DFT results

orthorhombic Mg3Hf3Tl2 (Amm2) | GGA-PBE | D(E) averaged from about 0.4 eV below to about 0.4 eV above E_F: 0.621 states/eV per atom
trigonal InGaAlAs3 (P3m1), Si_Al center, 25% Si-doped | GGA-PBEsol (remark: doubtful) | total spin moment per cell: 0.370 μB | largest local spin magnetic moment μ_spin: 0.046 μB
rhombohedral Pb2SSe (R-3m) | GGA-PBEsol (remark: doubtful: it includes the strain energy of another functional's geometry) | heat of formation: -0.55 eV/atom
MoSSe (P63mc), sheet, 2 layers | PBE+D3(BJ) | energy of cleavage: 0.61 J m-2
CdPb (P-6m2), (11-20) surface, 10.2 Å film | GGA-PBEsol | E_surf: 0.37 J m-2
cubic LiNiZn2 (Fm-3m) | DFT-LDA | D(E) averaged from about 0.4 eV below to about 0.4 eV above E_F: 0.372 states/eV per atom
tetragonal TaSTe (I-4m2), (001) face, 10.4 Å thick | GGA-PBEsol | workfunction: 4.74 eV
orthorhombic MgZn2O3 (Cmc21) | HSE | calculated E_g^dir: 3.174 eV [measured: MgZn2O3 (alloy, P63mc): band gap = 3.99 eV (film, optical transmission)]
HfZrS4 (C2/m), sheet, 2 layers | SevenNet-l3i5+D3(BJ) (machine-learned potential) | energy of cleavage: 0.40 J m-2
trigonal Nb4CP3 (P3m1), neutral V_Nb center (site 6 of 8), 48-atom simulation cell, with respect to the elemental phases | MACE-MPA-0 (machine-learned potential) | defect formation energy: 1.78 eV
Ga3Al2As5 (R3m), P substituting for As (site 1 of 5), 1 in 20 | GGA-PBEsol | calculated width of the largest electronic gap close to E_F: 0.839 eV | calculated occupied-unoccupied gap: 0.839 eV [measured: Al0.40Ga0.60As (alloy, F-43m): band gap = 1.92 eV (film, 296 K, band-edge photoluminescence peak energy, composition by AES)]
HfTa2Mo3C6 (Pm) | PET-OMat-S (machine-learned potential) | heat of formation: -0.35 eV/atom
LiH (Fm-3m), (110) surface, 4.2 Å film | rSCAN | calculated E_g^dir: 3.277 eV
rhombohedral SnCdSeTe (R3m), (11-20) face, 4.3 Å thick | GGA-PBE | ionization energy: 5.12 eV
TiMoN (P3m1), (11-20) surface, 4.5 Å film | GGA-PBEsol | E_surf: 2.84 J m-2
orthorhombic ZrTiSi2 (Pmn21), Hf_Zr center, 12.5% Hf-doped | GGA-PBE | D(E) averaged from about 0.4 eV below to about 0.4 eV above E_F: 0.382 states/eV per atom
3C-silicon carbide, (110) face, H-passivated thin film, t = 9.3 Å | rSCAN | electron affinity χ: 2.92 eV
orthorhombic KLaF4 (potassium lanthanum fluoride) (Pmn21), Na_K center, 1/4 substitution | GGA-PBEsol | calculated width of the largest electronic gap close to E_F: 6.595 eV | calculated occupied-unoccupied gap: 6.595 eV
monoclinic Zn4CdS3Se2 (Cm) | GGA-PBE | electron effective mass: 0.12 m_0
trigonal Ge5SiC2 (P3m1), (11-20) face, 9.0 Å thick | GGA-PBE (remark: doubtful: it includes the strain energy of another functional's geometry) | E_surf: 0.49 J m-2
trigonal Ga4Se3S (P3m1), neutral S_Se center (site 4 of 6), 48-atom simulation cell, with respect to the elemental phases | rev-vdW-DF2 | defect formation energy: -0.35 eV
hexagonal CaGa2P2 (P63/mmc), (11-20) face, 7.7 Å thick | PBE+D3 (remark: doubtful: it includes the strain energy of another functional's geometry) | E_surf: 1.05 J m-2
orthorhombic Ag3Sb (Pmmn), Si_Sb center, +2% equibiaxial strain parallel to (010), Si doping level 25% | GGA-PBEsol | D(E) averaged from about 0.4 eV below to about 0.4 eV above E_F: 0.264 states/eV per atom
LaPd2Ge2 (I4/mmm), Zr substituting for La, 1 in 5 | GGA-PBE | substitution energy: 1.56 eV
trigonal Si2CGe (P3m1), (11-20) face, 3.4 Å thick | GGA-PBE | calculated band-gap energy: 0.55 eV
rhombohedral AgNO3 (silver nitrate) (R3c), neutral V_N center, calculated in a cell of 40 atoms | HSE06@PBE | calculated width of the largest electronic gap close to E_F: 2.159 eV | calculated occupied-unoccupied gap: 2.159 eV | largest local spin magnetic moment μ_spin: 0.229 μB
phi-AgIn2 (I4/mcm) | r²SCAN | D(E) averaged from about 0.4 eV below to about 0.4 eV above E_F: 0.363 states/eV per atom
cubic YB6 (yttrium hexaboride) (Pm-3m), neutral C_i center, in the boron-rich limit, using a cell of 28 atoms | GGA-PBEsol | defect formation energy: 3.43 eV
hcp hafnium (P63/mmc), (10-10) face, 16.6 Å thick | PW91 | workfunction: 3.93 eV [measured: Hf (P63/mmc): work function = 3.6 eV (Richardson value, thermionic emission)]
wurtzite mercury telluride (P63mc), (10-10) face, 4.0 Å thick | GGA-PBEsol | calculated band-gap energy: 1.01 eV [measured: bulk HgTe (phase not stated): band gap = 0.0 eV (zero-gap material)]
SnPtS4 (C2/m), sheet, 2 layers | PBE+D3(BJ) | ionization energy: 6.02 eV
zinc-blende indium bismuthide, (110) face, 19.4 Å thick | GGA-PBE | avg. NN distance r_NN: 2.956 Å | distance between the top and bottom atomic planes of the slab: 17.58 Å | minimum interatomic distance: 2.939 Å